monoclinic potassamide (KNH₂) (space group P2₁/m, No. 11) / vdW-DF3-opt2 / volume per atom 13 Å3/atom; vs observed: volume = 13.86 Å³/atom (diffraction)
Ba8Hf3Ta4O24 (space group I4/mmm) / DFT (r2SCAN) / magnetic moment per atom 0.0 Bohr magnetons per atom
cubic NbFeSn (space group F4̄3m, No. 216), double counting: fixed, kelvin: 600 / r2SCAN+DMFT at 600 K with a fixed double counting / proportion of states on the magnetic ions at the poorer edge of the DMFT band gap, defined as 0 if the gap is absent or set by a broad band 0.00 %
cubic YSc₃O₆ (space group Ia3̄, No. 206) / hybrid DFT (HSE06) / calculated bandgap 5.4 eV
Al2CS (space group P-4m2), (100) surface / DFT (r2SCAN) / specific surface energy 1.4 J/m²
(010)-oriented monoclinic Si₁₆C₁₅N surface (space group Pm, No. 6) / DFT (r2SCAN) (remark: may be polar) / specific surface energy 2.3 J/m²
orthorhombic Ba₃Ag₂O₂ (space group Pnma, No. 62) / r2SCAN+rVV10 / density 5.12 g cm⁻³ / ΔE vs. competing phases 232 meV/atom / cohesive energy of the solid 4.17 eV atom⁻¹ / Fermi-level density of states 0.17 per eV per atom
tetragonal Mg₄ThN₄ (space group I4/m, No. 87) / hybrid DFT (HSE06) / calculated smallest direct band-gap energy E_g,dir 2.16 eV / calculated band gap with SOC 1.88 eV